Computed values

ordered Hf0.25Zr0.75Se3 [Cm, #8], +1.5% uniaxial strain along [010] by r2SCAN+D3(BJ) → V/N 24.1 Å³ per atom
Mg3HfAu4 [P4/mmm] by OFR2 → V/N 17.6 Å³ per atom
HfGe7N8O4 [Imm2, #44] by MACE-MPA-0 (machine-learned potential) → V/N 13.8 Å³ per atom
HfCo3 [Pm-3m] by DFT (PBEsol) → V/N 12.3 Å³ per atom
Ga2Al4As5P [P3m1, #156] by DFT (r2SCAN) → V/N 22.4 Å³ per atom
GaAl6N4As3 [R3m, #160] by DFT (PBEsol) → V/N 15.0 Å³ per atom
CeLi2In [Fm-3m, #225] by PET-OMat-S (machine-learned potential) → V/N 21.7 Å³ per atom
FrRb2TaTe4 [I-42m, #121], I222 order by DFT (PBEsol) → V/N 43.7 Å³ per atom
CaInF6 [Fm-3m] by PET-MAD-S 1.6 (machine-learned potential) → V/N 20.0 Å³ per atom
Ge7S5Se2 [R-3m, #166] by DFT (PBEsol) → V/N 19.7 Å³ per atom
Ca6Tl2O [Fm-3m, #225] by hybrid DFT (HSE06) → V/N 27.7 Å³ per atom
Fe7Ni [Cmmm, #65], +2.4% biaxial strain in the (001) plane by DFT (PBEsol) → V/N 11.1 Å³ per atom
HfMoN2 [P-6m2, #187] by PET-OMat-S (machine-learned potential) → V/N 11.1 Å³ per atom
Cd5ZnSSe5 [P3m1, #156], -1% biaxial strain in the (0001) plane by DFT (PBEsol) → V/N 26.2 Å³ per atom
HfNbSe2Te2 [C2/m, #12], -0.5% biaxial strain in the (100) plane by rev-vdW-DF2 → V/N 25.5 Å³ per atom
MnPd5 [Amm2], -1.5% uniaxial strain along [100] by DFT (r2SCAN) → V/N 14.9 Å³ per atom
Cd2GeSiN4 [I-42m, #121], +3% biaxial strain in the (001) plane by DFT (PBEsol) → V/N 12.7 Å³ per atom
YRu2Zn3 [P6/mmm] by HSE12s+SOC → V/N 16.6 Å³ per atom
TaCoSe5 [Cmcm, #63], +1.5% uniaxial strain along [100] by r2SCAN+rVV10 → V/N 20.9 Å³ per atom
Zr3Co2Cu [P4/mmm] by DFT (r2SCAN) → V/N 16.3 Å³ per atom
Mg3MoN4 [C2/m, #12] by MACE-MPA-0 (machine-learned potential) → V/N 12.6 Å³ per atom
TiPdS2 [P-6m2] by OFR2 → V/N 17.5 Å³ per atom
α-gallium oxide by DFT (PBEsol) → V/N 9.7 Å³ per atom [lab value: Ga2O3 (C2/m): volume = 10.44 Å³/atom (273 K, diffraction)]
WSe3O12 [C2, #5], -2% uniaxial strain along [001] by DFT (PBEsol) → V/N 9.7 Å³ per atom